crystal  space group  method  result  experiment
Os2Si3  No. 60  revPBE  lattice constant a 11.269 Å; lattice constant b 9.048 Å; lattice constant c 5.638 Å  a = 11.094, b = 8.927, c = 5.551 Å (diffraction, on the paper's own axes)
Ga3Pr3Ge2O10S3  No. 190  vdW-DF2  lattice constant a 10.389 Å; lattice constant c 7.583 Å  -
In2BaO4  No. 14  PBE0  lattice constant a 10.423 Å; lattice constant b 5.835 Å; lattice constant c 14.467 Å; cell angle β 110.26 degrees  -
coulsonite (V2FeO4)  -  rVV10  lattice constant a 8.447 Å  a = 8.49 Å (H1_1 (spinel type), diffraction)
Mn3O4  I41/amd  optB86b-vdW  lattice constant a 5.730 Å; lattice constant c 9.374 Å  a = 5.76, c = 9.41 Å (hausmannite)
cubic HgF2  -  vdW-DF2  lattice constant a 5.736 Å  a = 5.551 Å (fluorite or antifluorite)
sulvanite-type NbCu3S4  -  DFT-PBEsol  lattice constant a 5.425 Å  a = 5.5 Å (294 K, diffraction)
yellow-phase CsSnI3  Pnma  vdW-DF3-opt2  lattice constant a 10.355 Å; lattice constant b 4.713 Å; lattice constant c 17.598 Å  a = 10.35, b = 4.763, c = 17.684 Å (300 K, X-ray diffraction, on the paper's own axes)
chalcopyrite GaCuSe2  -  vdW-DF-cx  lattice constant a 5.604 Å; lattice constant c 11.123 Å  a = 5.612 Å (chalcopyrite)
defect chalcopyrite CdIn2Te4  I-4  r2SCAN+D3  lattice constant a 6.299 Å; lattice constant c 12.485 Å  a = 6.205, c = 12.4 Å (thiogallate)
TiB  No. 62  BLYP  lattice constant a 6.180 Å; lattice constant b 3.069 Å; lattice constant c 4.617 Å  a = 6.12, b = 3.06, c = 4.56 Å (diffraction, on the paper's own axes)
θ-Fe3C  -  PBE0  lattice constant a 5.273 Å; lattice constant b 6.448 Å; lattice constant c 4.743 Å  a = 5.085, b = 6.736, c = 4.514 Å (20 K, diffraction, on the paper's own axes)
NiPr  No. 63  HSE06+D3  lattice constant a 3.700 Å; lattice constant b 10.256 Å; lattice constant c 4.382 Å  a = 3.831, b = 10.543, c = 4.369 Å (diffraction, on the paper's own axes)
Ni2In-type GaPtMn  -  DFT-PBE  lattice constant a 4.347 Å; lattice constant c 5.534 Å  a = 4.331, c = 5.574 Å (300 K, neutron powder diffraction)
pyrochlore Ti2Yb2O7  -  revPBE+D3  lattice constant a 10.054 Å  a = 10.02 Å (cubic pyrochlore, 250 K, neutron powder diffraction)
rock-salt NaF  Fm-3m  DFT (LDA)  lattice constant a 4.502 Å  a = 4.629 Å (rock salt)
bcc Ta  -  rev-vdW-DF2  lattice constant a 3.297 Å  a = 3.306 Å (cubic, powder)
InCsCl3  No. 87  revPBE  lattice constant a 8.052 Å; lattice constant c 11.518 Å  -
Cr3B4  No. 71  DFT (LDA)  lattice constant a 2.898 Å; lattice constant b 2.859 Å; lattice constant c 12.830 Å  a = 2.952, b = 2.986, c = 13.02 Å (diffraction, on the paper's own axes)
CuLaOTe  No. 129  vdW-DF2  lattice constant a 4.296 Å; lattice constant c 9.845 Å  a = 4.181, c = 9.342 Å (Rietveld refinement of powder diffraction)
InHg7S6Cl5  No. 2  revTPSS  lattice constant a 7.557 Å; lattice constant b 10.755 Å; lattice constant c 13.921 Å; cell angle α 109.80 degrees; cell angle β 106.48 degrees; cell angle γ 92.35 degrees  -
orthorhombic VInO4  -  LAK  lattice constant a 5.776 Å; lattice constant b 8.566 Å; lattice constant c 6.701 Å  a = 5.733, b = 8.501, c = 6.559 Å (powder XRD, on the paper's own axes)
Cd4As2I3  Pa-3  SCAN  lattice constant a 13.091 Å  a = 12.993 Å (single crystal, X-ray diffraction)
InNd4SbS9  No. 96  r2SCAN0  lattice constant a 10.193 Å; lattice constant c 27.948 Å  a = 10.072, c = 27.829 Å (293 K, diffraction)